DFT results

DFT (r2SCAN) predicts that tetragonal TaNb₄Ga₃ (I4/mcm) has a formation energy from the elements of -0.40 eV/atom.
DFT (r2SCAN) predicts that AgHgF4 (I4/mcm) has a formation energy from the elements of -1.49 eV/atom.
r²SCAN+rVV10 predicts that orthorhombic Dy₃InSe₂ (Immm) has a formation energy from the elements of -1.58 eV/atom.
DFT (r2SCAN) predicts that Ta2WSn (P42/mmc) has a formation energy from the elements of 0.00 eV/atom.
DFT (r2SCAN) predicts that monoclinic Bi₇Al₈W(BO₃)₁₆ (C2) has a formation energy from the elements of -2.43 eV/atom.
DFT (r2SCAN) gives orthorhombic HfNbB₂ (Amm2) a formation energy from the elements of -0.82 eV/atom.
r²SCAN+rVV10 predicts that tetragonal Ag₃Hg₂In₃Te₈ (P-4) has a formation energy from the elements of -0.28 eV/atom.
hybrid DFT (HSE06) predicts that orthorhombic Pb₃O₄ (Pbam) has a formation energy from the elements of -0.91 eV/atom. Measurements on Pb3O4 (P42/mbc) find a formation enthalpy of -718.6 kJ/mol (298 K, Kubaschewski thermochemical tables).
r²SCAN+rVV10 gives 3R-Lu₂CCl₂ a formation energy from the elements of -1.88 eV/atom.
DFT (r2SCAN) predicts that triclinic CrHf₁₄ZrO₃₂ (P1) has a formation energy from the elements of -3.67 eV/atom.
DFT (r2SCAN) gives rhombohedral LaUO₄ (R-3m) a formation energy from the elements of -3.75 eV/atom.
r²SCAN+rVV10 predicts that BaCu2Sb2 (P4/nmm) has a formation energy from the elements of -0.56 eV/atom.